First-principles data

| formula | space group | theory | bulk modulus [GPa] | expt. |
|---|---|---|---|---|
| NiSi2Zr | Cmcm, No. 63 | PBEsol | 171 | - |
| LuScO3 | R3c | MACE-MPA-0 (machine-learned potential) | 162 | - |
| BaTlO3 | Pm-3m | r2SCAN | 111 | - |
| Au2Ga2Y | P4/nmm, No. 129 | SevenNet-0 (machine-learned potential) | 93 | - |
| HgTe2Zn | P63mc, No. 186 | LDA | 50 | - |
| gamma′-AlNi3 | Pm-3m, No. 221 | SevenNet-0 (machine-learned potential) | 171 | bulk modulus = 171 GPa |
| FeGa2MnPt4 | P4/mmm, No. 123 | PBEsol | 213 | - |
| Ca2TaCo4Si3 | P-4m2 | r2SCAN | 129 | - |
| Al2Fe3Sn | P-3m1, No. 164 | PBEsol | 188 | - |
| C4In4Si | P63mc, No. 186 | SevenNet-l3i5 (machine-learned potential) | 118 | - |
| Mg2Se5TeZn4 | Cm, No. 8 | PET-OMAD-S (machine-learned potential) | 53 | - |
| Al2Ge3Zr5 | R-3m, No. 166 | PET-OMat-S (machine-learned potential) | 91 | - |
| CoIr2Nb | Ama2, No. 40 | SevenNet-0 (machine-learned potential) | 268 | - |
| Ag2Pt5Zr | I4/mmm, No. 139 | EAM (force field) | 158 | - |
| Co2Ga3Ta3 | P-62m, No. 189 | PET-OMat-S (machine-learned potential) | 169 | - |
| CoNi4Pt | Pm, No. 6 | PET-OMat-S (machine-learned potential) | 200 | - |